Calculated properties

PBEsol predicts that cubic GaRuSb (F-43m) has a mass per unit volume of 8.56 g/cm^3 and a D(E_F) of 0.86 per eV per atom.

HSE06 predicts that chalcopyrite silver indium telluride has a theoretical bandgap of 0.99 eV. When it is measured, the band gap is 0.96 eV (chalcopyrite).

HSE06, on the structure from r2SCAN, of the electrons alone, at long wavelengths gives MgIn2F4 (I4/mmm) a birefringence at the HSE06 level of 0.091 and a refractive index n (HSE06) of 1.963.

PBEsol, of the electrons alone, at long wavelengths predicts that tetragonal ordered Hf0.5Zr0.5O2 (P-4m2) has a refractive index (RI) of 2.320 and a linear birefringence of 0.121.

HSE06 gives orthorhombic PtNa2S2 (Cmc21) a mean atomic volume of 20.2 Å³ per atom.

r2SCAN gives tetragonal Bi3RhBa (I4mm) a net magnetization of 0.00 μ_B/atom.

r2SCAN predicts that rock salt cobalt(II) oxide has a mass per unit volume of 6.58 g/cm^3, a ΔE vs. competing phases of 120 meV per atom and a cohesive energy of the solid of 4.86 eV per atom. Experiment gives it a density of 6.45 g/cm³ (halite, calculated from molar volume) and a cohesive energy of 911.8 kJ/mol (standard enthalpy of atomisation at 298 K).

r2SCAN predicts that Mg2TaN3 (Cmc21) has a mean atomic volume of 13.2 Å³ per atom.

r2SCAN+rVV10 predicts that rhombohedral Ca4RbP3 (R-3m) has a mass per unit volume of 2.27 g/cm^3, a ΔE vs. competing phases of 118 meV per atom and a cohesive energy of the solid of 3.62 eV per atom.

r2SCAN+rVV10 predicts that tetragonal ZnK2SiSe4 (I-4) has a net magnetization of 0.00 μ_B/atom.

r2SCANh predicts that monoclinic HfCaLi2S4 (C2) has a theoretical bandgap of 2.99 eV.

r2SCAN gives orthorhombic AuSiAs (Pca21) a mass per unit volume of 7.19 g/cm^3, a ΔE vs. competing phases of 109 meV per atom, a cohesive energy of the solid of 3.67 eV per atom and a D(E_F) of 0.03 per eV per atom.

r2SCAN+rVV10 predicts that LaOS (C2/m) has a mean atomic volume of 19.1 Å³ per atom. Experimentally, LaOS (Cmce) has a volume of 19.43 Å³/atom (diffraction).

r2SCAN predicts that monoclinic Sc2CaS4 (C2/m) has an average sound velocity v_m of 3.77 km s⁻¹, a fastest elastic wave speed in any crystal direction of 6.84 km s⁻¹, a minimum acoustic velocity v_min over all propagation directions of 3.02 km s⁻¹, an acoustic impedance Z (polycrystal) of 15.7 MRayl and a minimum lattice thermal conductivity at room temperature (Cahill model) of 0.79 W/m-K.

G0W0 with spin-orbit coupling gives tetragonal Zn2SeCl2 (P-4m2) a theoretical bandgap of 3.88 eV.

PBEsol gives tetragonal Co2SrGeSi (I4mm) a mean atomic volume of 16.4 Å³ per atom.

r2SCAN, static, by perturbation theory gives Li2SrTiO4 (I-42m) a static powder d_eff of 3.59 pm/V and a maximum co-polarised NLO coefficient d in the static limit of 4.90 pm/V.

r2SCAN gives c-sodium tetraselenophosphate a ΔH_f of -0.91 eV per atom.

GW (G0W0 from r2SCAN) predicts that rhombohedral Pt2CsS3 (R-3m) (start: r²SCAN) has a theoretical bandgap of 2.23 eV.

r2SCAN gives tetragonal Pd2NbLi3 (P4/mmm) a mean atomic volume of 16.1 Å³ per atom.

HSE06 predicts that rhombohedral In7Te10 (R32) has a theoretical bandgap of 1.72 eV.

r2SCAN gives K2GeO3 (Cmc21) a theoretical bandgap of 3.79 eV.

r2SCAN+rVV10 gives Sr2Zn2I (R-3m) a mean atomic volume of 30.6 Å³ per atom.

r2SCAN predicts that YZn2 (Imma) has a bulk resistivity at room temperature of 31.9 uOhm cm.

r2SCAN+rVV10 gives BiPtTe (P3m1) a ΔH_f of -0.36 eV per atom.

a symmetry test for polarity (on r2SCAN+rVV10's structure) predicts that orthorhombic NbI4Br (Pmmn) has an intrinsic coercive electric field E_c of 0.0 MV/cm.

r2SCAN+rVV10 predicts that NaLiTe (P-6m2) has a ΔH_f of -1.03 eV per atom.

HSE06 predicts that monoclinic Sn2BaTe2S (Pm) has a theoretical direct gap E_g^dir of 0.76 eV and a theoretical fundamental gap including spin–orbit effects of 0.63 eV.

r2SCAN predicts that cubic hafnium dodecaboride (Fm-3m) has a square root of the Fermi-surface average of v_F² of 12.21 10⁵ m/s.

r2SCAN+rVV10 gives BiTe2O5Cl (P4/mmm) a lowest optical phonon frequency of -105 1/cm and a highest zone-centre vibrational frequency including the LO shift of 625 1/cm.

HSE06 with spin-orbit coupling predicts that hexagonal BiSrNa (P63/mmc) has a SOC-included electronic gap at the HSE06 level of 0.35 eV, a signed inversion gap at the HSE06 level (positive if normal, negative if inverted) of -0.67 eV and a topological bandgap E_g,topo (HSE06) of 0.35 eV.

r2SCAN predicts that tetragonal Cd2LaSbO6 (P42/n) has a DOS effective mass of electrons m_de of 0.28 m_0, a m*_e along the lightest axis of 0.28 m_0, a m*_e along the heaviest axis of 0.31 m_0, an energy of the next band above the CBM at the same k-point, relative to the CBM of 2.68 eV, a hole DOS mass of 2.60 m_0 and a hole effective mass in the lightest direction of 2.56 m_0.